Computed values

At the DFT (PBE) level, As₄Ba₃Cd₂ [C2/m] (-1.2% [010] uniaxial strain) shows a longest distance from Cd to its first shell of neighbours of 2.870 Å and a mean transverse strain of 0.360 %. According to bond-order (force field), zinc-blende AsGa [F4̄3m] (-3% equibiaxial strain in (001), other strain components zero) (remark: without LO-TO splitting) has a highest zone-center phonon of 328 cm-1. Measurements on unstrained AsGa (F-43m) find a highest zone-centre phonon of 268.2 cm⁻¹ (far-infrared ellipsometry). At the DFT-LDA level, O₃P₂Y₄ [P6̄m2] shows a volume of 17.2 Å³/atom. According to GFN1-xTB (tight binding), Nb2SSe3 [P-6m2] (+1.5% biaxial strain in the (0001) plane) has a volume of 17.6 Å³/atom. According to PBE0@PBE, dolomite-type B₂CaO₆Sn (pressurized to 3 GPa) has a computed smallest direct gap of 7.093 eV. According to DFT (PBE), CuNb [P4/mmm] has an elastic Debye temperature of 337.6 K. At the HSE06@PBE level, NbO₅Ta [P2₁/m] ((001)-plane biaxial strain: +3.6%) shows a computed smallest direct gap of 3.494 eV. At the r2SCAN meta-GGA level, ε-Fe (+3% [112̄0] uniaxial strain) (remark: doubtful) shows a density of states within about 0.2 eV of the Fermi level of 1.219 states/eV per atom and a mean Fermi velocity of 3.615 10⁵ m/s. According to PW91, O₄SiSn [Cmmm] has a volume of 10.2 Å³/atom. According to DFT (PBEsol), GeN₄Si₂ [R3m] has a computed smallest direct gap of 2.560 eV. According to RPBE, Co₂Cu₇Fe₃ [P4̄m2] (pressurized to 16 GPa) has a density of states within about 0.4 eV of the Fermi level of 0.850 states/eV per atom, a spin polarisation near the Fermi level of -61.46 % and a largest spin moment on one atom of 2.551 μB. According to rigid-ion Morse (force field), MgCo3O4 [Pm] has a shear modulus (Hill average) of 32.64 GPa, a Young's modulus (Hill average) of 89.61 GPa, a Poisson's ratio (Hill average) of 0.373, a longitudinal speed of sound in a polycrystal of 5.922 km/s, a transverse speed of sound in a polycrystal of 2.668 km/s and an elastic Debye temperature of 391.3 K. At the PET-MAD-S 1.6 (machine-learned potential) level, MgO₂Zn [R3m] ((0001)-plane biaxial strain: -0.8%) shows an energy relative to the unstrained cell of 1.147 meV/atom and a mean in-plane stress, positive in tension of -2.054 GPa. At the PET-MAD-S 1.6 (machine-learned potential) level, HfTa2Nb4N7 [Cm] shows a volume of 11.0 Å³/atom. At the DFT (PBE) level, GeMg₂N₄Si [Pc] shows a shortest distance from Ge to its first shell of neighbours of 1.856 Å and a longest distance from Ge to its first shell of neighbours of 1.883 Å. According to DFT (PBEsol), SSe₃V₂ [P3m1] (using the Mo₂SSe₃ cell parameters) has a density of states within about 0.2 eV of the Fermi level of 0.393 states/eV per atom, a spin polarisation near the Fermi level of -20.68 % and a largest spin moment on one atom of 0.895 μB.